Simulation summary

compound & symmetry & system & theory & result & lab value \\
\hline
AsGa₃P₂ & Imm2 & at the lattice parameters of In₃P₂As & PET-OMat-S (machine-learned potential) & polycrystalline shear modulus in the Voigt-Reuss-Hill approximation 31.41 GPa; polycrystalline Young's modulus (Hill) 58.68 GPa; Poisson's ratio ν_H in the Hill approximation -0.066; polycrystalline longitudinal sound velocity 4.119 km s⁻¹; transverse acoustic velocity v_T in polycrystalline form 3.001 km s⁻¹; Θ_D (elastic) 319.6 K & - \\
macedonite (O₃PbTi) & - & biaxial ε_∥ = -0.75%, (100) plane & DFT (PBEsol) & lowest ω_opt(Γ) (< 0 if imaginary) 84.03 cm^-1 & - \\
ScGe2SbS5 & P3m1 & - & HSE06 hybrid DFT & computed bandgap energy 1.07 eV & - \\
MoSi₈W₃ & C2/m & biaxial ε_∥ = +1.5%, (010) plane & DFT (PBEsol) & first-shell Si bond distance (max.) 2.667 angstrom; perpendicular strain ε_⊥ along the (010) normal -0.500 % & - \\
BiClHg₂ & R3m & under 0.5 GPa pressure & PBE+D4 & atomic volume 32.3 Å³ per atom & - \\
NiRb₂Te₂ & Immm & - & MACE-MPA-0 (machine-learned potential) & E_form -0.67 eV/atom & - \\
AgFSSr & P4/nmm & - & BLYP & harmonic mean of the directional hole effective masses 0.827 m0 & - \\
HfO₈Zr₃ & C222 & - & HSEsol & computed bandgap energy 5.53 eV & - \\
Ge₂NiPt₅Si₂ & Cm & biaxial ε_∥ = -3%, (001) plane & SevenNet-l3i5 (machine-learned potential) & atomic volume 15.0 Å³ per atom & - \\
F₆HfZn & Fm3̄m & biaxial ε_∥ = -2.4%, (110) plane & PET-OMat-S (machine-learned potential) & atomic volume 16.3 Å³ per atom & - \\
AgAu₂Sn & P6̄m2 & - & PET-OMat-S (machine-learned potential) & E_form -0.06 eV/atom & - \\
In₂N₄ScY & R3̄m & uniaxial [112̄0] strain of -3% & r2SCAN meta-GGA & average Poisson strain 0.798 % & - \\
Ni3Cu3Sn2 & Amm2 & +2.4% biaxial strain in the (001) plane & MACE-MPA-0 (machine-learned potential) & strain-induced change in total energy 8.753 meV atom⁻¹; ⟨σ_∥⟩ (tension positive) 4.114 GPa & - \\
CaPbZrNbO6 & P4mm & at 5 GPa & r2SCAN meta-GGA & lattice parameter a 4.035 angstrom; length of lattice vector c 8.230 angstrom; density ρ 6.537 g cm⁻³; average nearest-neighbor distance ⟨d_NN⟩ 2.095 angstrom; mean distance d_avg of the 12 nearest atoms from the Ca site 2.834 angstrom & - \\
BaCd₄Sb₄Sr & P2/m & - & PET-OMat-S (machine-learned potential) & lowest ω_opt(Γ) (< 0 if imaginary) 40.98 cm^-1 & - \\
bcc W & - & - & DFT (PBE) & atomic volume 16.0 Å³ per atom & volume 15.85 Å³/atom (298 K, diffraction) \\
Al₂CoCu₂ & R3m & biaxial ε_∥ = +2%, (0001) plane & EAM (force field) & strain-induced change in total energy 4.801 meV atom⁻¹; ⟨σ_∥⟩ (tension positive) 2.801 GPa & - \\
ReS₂Te₂V & P6̄m2 & biaxial ε_∥ = +2%, (0001) plane & PBE+D3(BJ) & DOS near E_F (about ±0.2 eV) 0.620 states/eV per atom; strain-induced change in total energy 8.816 meV atom⁻¹; ⟨σ_∥⟩ (tension positive) 3.441 GPa & - \\
BaFe₂S₃ & Cmcm & +1.5% strain along [100], no Poisson relaxation & PET-MAD-S 1.6 (machine-learned potential) & strain-induced change in total energy 1.158 meV atom⁻¹; applied uniaxial stress (σ > 0 for tension) 1.233 GPa & - \\
TaNbN2 & P-6m2 & -1% biaxial strain in the (0001) plane & DFT (PBE) & atomic volume 10.5 Å³ per atom & - \\
AgGa₂LiS₄ & I4̄2m & biaxial ε_∥ = +2.4%, (001) plane & DFT (PBEsol) & perpendicular strain ε_⊥ along the (001) normal -2.707 % & - \\
Zr5CrN6 & Pmmm & - & PET-OMat-S (machine-learned potential) & polycrystalline shear modulus in the Voigt-Reuss-Hill approximation 124.5 GPa; polycrystalline Young's modulus (Hill) 316.3 GPa; Poisson's ratio ν_H in the Hill approximation 0.271; polycrystalline longitudinal sound velocity 7.512 km s⁻¹; transverse acoustic velocity v_T in polycrystalline form 4.212 km s⁻¹; Θ_D (elastic) 615.1 K & - \\
C₃NbW₂ & P3m1 & P3m1 ordering, 17% unlike pairs & PW91 & computed bandgap energy 0.00 eV & - \\
Al₂LaO₆Y & R32 & biaxial ε_∥ = +2.4%, (0001) plane & PET-OMat-S (machine-learned potential) & atomic volume 11.2 Å³ per atom & - \\